Compound  Space group  Theory  Formation energy [eV/atom]  experiment
dilithium metasilicate (Li₂SiO₃)  Cmc2₁, No. 36  B3LYP  -2.78  formation enthalpy -1648.1 kJ/mol (298 K)
L12 TaRh₃  Pm-3m, No. 221  vdW-DF3-opt2  -0.62  -
Co1 Ge3 La1  I4mm, No. 107  revTPSS  -0.70  -
mercury(II) sulfate (HgSO₄)  Pmn2₁, No. 31  DFT (PBEsol)  -1.10  formation enthalpy -704 kJ/mol, or -1.22 eV/atom (orthorhombic)
Ba1 Mn2 Sb2  I4/mmm, No. 139  AM05  -0.33  -
Bi2 Cl3 Cs3 I6  P-3m1, No. 164  DFT (r2SCAN)  -1.31  -
Al1 C3 Ta4  P6₃/mmc, No. 194  r²SCAN, corrected for spin-orbit coupling  -0.66  -
β-SrCN2  R-3m  r²SCAN+rVV10  -1.01  SrCN2 (phase not stated): formation enthalpy -0.786 eV/atom (298 K)
orthorhombic osmium diboride  Pmmn, No. 59  rev-vdW-DF2  -0.20  -
TlTaS3  Pnma  r²SCAN0  -1.01  -
MgCr2O4  Fd-3m  r²SCAN+U  -2.62  formation enthalpy -1786.1 kJ/mol, or -2.6445 eV/atom (298 K)
Li₂SO₄·H₂O  P2₁, No. 4  r²SCAN0  -1.79  formation enthalpy -1736 kJ/mol for Li2H2SO5 (298.15 K, National Bureau of Standards evaluation of thermochemical measurements)
C3 Fe7  Pnma, No. 62  MS2  0.18  -
LiIn  Fd-3m  HSE06+D3  -0.38  -
bismuth orthoniobate (BiNbO₄)  Pnna, No. 52  B3LYP  -2.29  -
zero-dimensional perovskite tetracesium lead hexabromide  -  r²SCAN+D4  -1.80  -